Simulation summary

Formula & Symmetry & System & Theory & Remark & Result & observed \\
\hline
rhombohedral CaC2 & R-3m, no. 166 & - & r2SCAN & - & a 3.870 angstrom; cell length c 11.80 angstrom; crystallographic density Dx 2.087 g/cm^3; mean nearest-neighbor separation 1.701 angstrom; d_min(Ca–any atom) 2.606 angstrom & CaC2 (I4/mmm): density 2.22 g/cm³ (specific gravity) \\
CuAu-ordered GaAlN2 & - & +1% biaxial strain parallel to (001) & vdW-DF & without LO-TO splitting & highest phonon wavenumber at q = 0 (without LO–TO splitting) 650 cm^-1 & - \\
CaTiB4C4 & P4/m & - & MACE-MPA-0 (machine-learned potential) & - & ΔEf -0.2 eV per atom & - \\
Ce2AuO4 & I4/mmm & - & SevenNet-l3i5 (machine-learned potential) & - & Voigt–Reuss–Hill shear modulus 29.51 GPa; VRH Young's modulus 83.08 GPa; elastic constant C11 327.3 GPa; elastic constant C12 191.4 GPa; elastic constant C13 68.01 GPa; elastic constant C33 173.1 GPa & - \\
orthorhombic Hf3TiO8 & Amm2, no. 38 & - & SCAN & doubtful & harmonic mean of the directional hole effective masses 1.609 m0 & - \\
rhombohedral SnCSi6 & R3m, no. 160 & +1% biaxial strain parallel to (0001) & PET-OMat-S (machine-learned potential) & - & atomic volume 19 Å³ per atom & - \\
high quartz (SiO2) & - & under biaxial strain of +2.4% in the (10-10) plane, other dimensions fixed & HSE06@PBE & - & calculated bandgap energy 7.1 eV & SiO2 (P3221): optical gap 8.5 eV (the onset of absorption, not the exciton's peak, at 80 K, by optical absorption, on a single crystal) \\
cubic MgZnGa4O8 & F-43m, no. 216 & - & PBEsol & doubtful & harmonic mean of the directional hole effective masses 2.121 m0 & - \\
rhombohedral InGa2AlS6 & R3, no. 146 & - & PBE & - & ΔEf -0.6 eV per atom & - \\
orthorhombic SrAl2HfO6 & Imm2, no. 44 & under biaxial strain of +1.6% in the (001) plane, other dimensions fixed & MACE-MPA-0 (machine-learned potential) & - & E_strain 5.910 meV atom⁻¹; average in-plane stress (σxx + σyy)/2 (tensile > 0) 5.359 GPa & - \\
ZnAl2S4 & - & 2D form & SCAN & - & EA 3.3 eV & - \\
A15 V3Pb & Pm-3n & +0.8% uniaxial strain along [111] & PBE & - & a 5.021 angstrom; crystallographic density Dx 9.448 g/cm^3; mean nearest-neighbor separation 2.584 angstrom; d_min(V–first shell) 2.511 angstrom; longest V bond length in the first coordination shell 3.105 angstrom; mean ε_trans -0.392 % & unstrained V3Pb (A15, Pm-3n): a = 4.937 Å \\
NiTi2 & Fm-3m & - & rSCAN & - & density of electronic states g(E) within roughly 0.2 eV on either side of the Fermi level 1.590 states/eV per atom; Fermi-surface average of vF 2.118 10⁵ m/s & - \\
Mn & Fm-3m & - & SevenNet-0 (machine-learned potential) & - & B0 253 GPa & Mn (I-43m): bulk modulus 131 GPa (powder, X-ray diffraction in a diamond anvil cell to 42 GPa) \\
AlB5N6 & P-6m2 & at 2 GPa & PBE+D3(BJ) & - & ΔV/V0 -5.186 % & - \\
orthorhombic HfGe3O8 & Amm2, no. 38 & - & PBE & doubtful: it includes the strain energy of another functional's geometry & ΔEf -1.9 eV per atom & - \\